DFT results

We ran PET-OMAD-S (machine-learned potential) on a 2D sheet of Nb1 S8 Sb2 Ta1 (-0.5% in-plane biaxial strain) (remark: without LO-TO splitting) and found that its top optical phonon is 341 cm⁻¹.
We ran r²SCAN on FeAs in F-43m (remark: without LO-TO splitting) and found that its top optical phonon is 337 cm⁻¹.
We ran PET-OMat-S (machine-learned potential) on P3 Ta2 V1 in No. 174 (remark: without LO-TO splitting) and found that its top optical phonon is 409 cm⁻¹.
We ran PBE+D3(BJ) on InGaS2 in R3m (remark: without LO-TO splitting) and found that its top optical phonon is 323 cm⁻¹.
When Cd1 O2 Zn1 in No. 160 (ε_[0001] = +3%, uniaxial) is calculated with PET-OMat-S (machine-learned potential) (remark: without LO-TO splitting), the top optical phonon is 504 cm⁻¹.
When Al1 Co2 Ti1 in No. 123 (ε_[001] = -2.4%, uniaxial) is calculated with LDA (remark: without LO-TO splitting), the top optical phonon is 438 cm⁻¹.
We ran PET-MAD-S 1.6 (machine-learned potential) on Ca2 Pb1 Sn5 in No. 47 (remark: without LO-TO splitting) and found that its top optical phonon is 176 cm⁻¹.
In the lab, unstrained HgS (cinnabar, P3121) shows a highest zone-centre phonon of 347.6 cm⁻¹ (powder, Raman spectroscopy). We ran PET-OMat-S+D3(BJ) (machine-learned potential) on cinnabar (HgS) in No. 154 ((0001)-plane biaxial strain: -3%) (remark: without LO-TO splitting) and found that its top optical phonon is 316 cm⁻¹.
In experiments on Cr1 N1 (Fm-3m), the highest zone-centre phonon is 403 cm⁻¹ (film, 300 K, far-infrared ellipsometry). We ran GGA-PBEsol on Cr1 N1 in No. 194 (remark: without LO-TO splitting) and found that its top optical phonon is 675 cm⁻¹.
When O6 Pb1 Sr1 Zr2 in No. 99 is calculated with GGA-PBE (remark: doubtful; without LO-TO splitting), the top optical phonon is 721 cm⁻¹.
We ran PET-MAD-S 1.6 (machine-learned potential) on Ti2CSi in Pmmn (remark: without LO-TO splitting) and found that its top optical phonon is 663 cm⁻¹.
When Al1 C3 In1 N6 in No. 161 is calculated with GGA-PBEsol (remark: without LO-TO splitting), the top optical phonon is 2249 cm⁻¹.
When In1 N1 (F-43m) is measured, the highest zone-centre phonon is 457 cm⁻¹ (film, Raman scattering). When In1 N1 ((0001)-plane biaxial strain: +1%) is calculated with PBE+D3 (remark: without LO-TO splitting), the top optical phonon is 542 cm⁻¹.
We ran GGA-PBE on O4 Si1 Ti1 in No. 65 (under uniaxial strain of +2.4% in the [100] direction, other dimensions fixed) (remark: without LO-TO splitting) and found that its top optical phonon is 812 cm⁻¹.
We ran MACE-MPA-0 (machine-learned potential) on Pb2 S1 Se1 in No. 123 (remark: without LO-TO splitting) and found that its top optical phonon is 91 cm⁻¹.
When Al2 Ni1 Ru1 in No. 123 (under uniaxial strain of -1.5% in the [100] direction, other dimensions fixed) is calculated with PET-OMat-S (machine-learned potential) (remark: without LO-TO splitting), the top optical phonon is 382 cm⁻¹.
When SrS (Fm-3m) is measured, the zone-centre TO phonon is 194 cm⁻¹ (NaCl type). When rock-salt SrS is calculated with GGA-PBEsol (remark: without LO-TO splitting), the top optical phonon is 185 cm⁻¹.
We ran PET-OMat-S (machine-learned potential) on Ga2 N3 Sc1 in No. 186 (remark: without LO-TO splitting) and found that its top optical phonon is 682 cm⁻¹.
In experiments on GeO2 (rutile, P42/mnm) at ambient pressure, the highest zone-centre phonon is 870 cm⁻¹ (single crystal, nonpolarized backscattering Raman). We ran r²SCAN on tetragonal GeO$_2$ (at 5 gigapascals) (remark: without LO-TO splitting) and found that its top optical phonon is 880 cm⁻¹.
When beta′-CuZn is calculated with GGA-PBEsol (remark: without LO-TO splitting), the top optical phonon is 213 cm⁻¹.
We ran LDA on Cd2 Se1 Te1 in No. 156 ((11$\bar{2}$0)-plane biaxial strain: -1.5%) (remark: without LO-TO splitting) and found that its top optical phonon is 188 cm⁻¹.
We ran SevenNet-l3i5 (machine-learned potential) on O4 Sc1 Ta1 in No. 36 (remark: without LO-TO splitting) and found that its top optical phonon is 957 cm⁻¹.
When cadmoselite (CdSe) (+1.5% biaxial strain parallel to (0001), zero out-of-plane strain) is calculated with vdW-DF-C09 (remark: without LO-TO splitting), the top optical phonon is 184 cm⁻¹.
When Cd2 Mg2 Se3 Te1 in No. 8 is calculated with PET-OMat-S (machine-learned potential) (remark: without LO-TO splitting), the top optical phonon is 278 cm⁻¹.